K3Ta2BiO9 in P-3m1 | GW (G₀W₀@HSE06) | calculated minimum direct band gap: 4.056 eV
tetragonal Ti₃Pt₃Ge₂Sn in I-4m2 | TASK | calculated minimum direct band gap: 1.276 eV
rhombohedral Cd₃Zn₂STe₄ in R3m | HSE06 | calculated minimum direct band gap: 1.235 eV
orthorhombic MgCd₂Te₃ in Cmc2₁, -2.25% axial strain in the [001] direction | HSE06 | calculated minimum direct band gap: 2.144 eV
tetragonal yttrium oxytelluride in I4/mmm, under an applied pressure of 5 GPa | DD-RSH-CAM | calculated minimum direct band gap: 3.394 eV
chalcopyrite AgInSe2 in I-42d | HSE06 | calculated minimum direct band gap: 0.945 eV [observed: band gap 1.18 eV]
ilmenite-type magnesium metagermanate in R-3, +0.5% axial strain in the [0001] direction | ωB97X | calculated minimum direct band gap: 11.18 eV [observed: unstrained MgGeO3 (Pbca): optical gap 5.68 eV (polycrystal, 295 K, diffuse reflectance)]
orthorhombic Ba₂CaO₃ in Immm | WC | calculated minimum direct band gap: 2.024 eV
WZ indium monophosphide, (10-10)-plane biaxial strain: -3% | r2SCAN0 | calculated minimum direct band gap: 2.457 eV [observed: InP (P63mc): band gap 1.42 eV (nanostructure, 300 K, photoluminescence)]
trigonal SrSnV₂O₈ in P-3m1, (11-20)-plane biaxial strain: -4.5% | DD-RSH-CAM | calculated minimum direct band gap: 6.922 eV
rhombohedral CdPbF₆ in R-3 | HSE12s | calculated minimum direct band gap: 4.703 eV
SrSF6 in C2 | HISS+SOC | calculated minimum direct band gap: 7.264 eV